DFT results

Nb2MoRu in P4/mmm
functional: SCAN+rVV10
remark: doubtful
average vF: 4.309 10⁵ m/s

Cu3Au-type Ni3Sn
functional: DFT (r2SCAN)
average vF: 1.520 10⁵ m/s

L12-ordered Fe3Pt, +1.5% uniaxial strain along [110]
functional: DFT (r2SCAN)
average vF: 3.970 10⁵ m/s
spin polarization near the Fermi level: -65.59 %
maximum site-projected spin moment: 3.068 μ_B
σ_uniaxial (tensile > 0): -5.210 GPa
lab value: unstrained Fe3Pt (Cu3Au type, Pm-3m): ordered moment 2.7 μB (for Fe, 4.2 K, atomically ordered)

α-titanium, +6.75% shear strain between [0001] and [11-20]
functional: DFT (LDA)
average vF: 2.505 10⁵ m/s

Ni2CuAl in P2/m
functional: DFT-PBEsol
remark: doubtful
average vF: 3.183 10⁵ m/s

Mo1 Ta1 in Fd-3m
functional: DFT (LDA)
remark: doubtful
average vF: 7.314 10⁵ m/s

TiSe2 (titanium diselenide) in R-3m, +2.4% biaxial strain in the (0001) plane, other dimensions held
functional: rev-vdW-DF2
average vF: 3.286 10⁵ m/s
strain energy: 8.993 meV/atom
direction-averaged in-plane stress σip (positive for tension): 2.727 GPa

I (iodine) in I4/mmm
functional: DFT (r2SCAN)
remark: doubtful
average vF: 13.57 10⁵ m/s

Co1 Ni3 in P-6m2, +1.5% biaxial strain in the (0001) plane, other dimensions held
functional: DFT-PBEsol
average vF: 2.354 10⁵ m/s
spin polarization near the Fermi level: -77.42 %
maximum site-projected spin moment: 1.700 μ_B
strain energy: 7.605 meV/atom
direction-averaged in-plane stress σip (positive for tension): 7.530 GPa
lab value: unstrained Co1 Ni3 (alloy, Fm-3m): ordered moment 1.9 μB (for Co, neutron diffuse scattering)

B11 TiAg in P4/nmm, -0.8% uniaxial strain along [110]
functional: HLE17
remark: doubtful
average vF: 2.554 10⁵ m/s

Cu1 In1 Ni2 in P4/mmm
functional: DFT-PBEsol
remark: doubtful
average vF: 4.040 10⁵ m/s

Co1 Ge1 Sr2 in R3m, +2% uniaxial strain along [0001], other dimensions held
functional: PBEsol+SOC
remark: doubtful
average vF: 2.550 10⁵ m/s